Simulation summary

When SnTaTe4 (space group P2/m) is calculated with DFT (PBEsol), the theoretical band gap is 0.00 eV.
When the (110) surface of GeSi3 (space group Pmma) (6.9 Å film, hydrogen-capped) is calculated with DFT (PBEsol), the electron affinity is 3.64 eV.
When CaSrSTe (space group R3m) is calculated with DFT (PBE), the formation energy is -1.87 eV/atom.
We ran DFT-LDA on the (11-20) surface of Ti2VCN2 (space group P3m1) (4.4 Å film) and found that its work function is 4.06 eV.
When AlSc3N4 (space group C2/m) is calculated with r2SCAN meta-GGA, the lattice constant a is 10.31 Å, the lattice constant b is 3.113 Å and the lattice constant c is 5.414 Å.
When the HfTiCN(11-20) surface (space group R3m) (4.7 Å film) is calculated with DFT (PBE), the theoretical band gap is 0.00 eV.
We ran PET-MAD-S 1.6+D3(BJ) (machine-learned potential) on niobium(IV) bromide (space group C2/m) and found that its volume is 28.9 Å³/atom. Experimentally, it has a volume of 28.93 Å³/atom (298 K, diffraction).
When TiHfSi2 (space group Pmn2_1) is calculated with DFT-LDA (remark: doubtful: it includes the strain energy of another functional's geometry), the formation energy is -0.87 eV/atom.
We ran PET-MAD-S 1.6 (machine-learned potential) on KLuF4 (space group R-3m) and found that its elastic constant C44 is 31.44 GPa, its Poisson's ratio (Hill average) is 0.280, its longitudinal speed of sound in a polycrystal is 4.372 km/s, its transverse speed of sound in a polycrystal is 2.419 km/s and its elastic Debye temperature is 323.4 K.
When the neutral Ga vacancy (VGa) in Al2Ga2GeO8 (space group C2/m) (26-atom cell) is calculated with r2SCAN meta-GGA, the mean outward shift of the defect site's first shell of neighbours is 0.107 Å and the largest shift of a host atom is 0.234 Å.
We ran DFT (PBEsol) on GaInS3 (space group R3c) and found that its formation energy is -0.58 eV/atom.
We ran DFT (PBE) on the neutral O vacancy (VO) (site 1 of 4) in Zn5MgO6 (space group R3) (24-atom cell) and found that its theoretical widest gap near the Fermi level is 1.257 eV and its theoretical gap between filled and empty levels is 1.257 eV.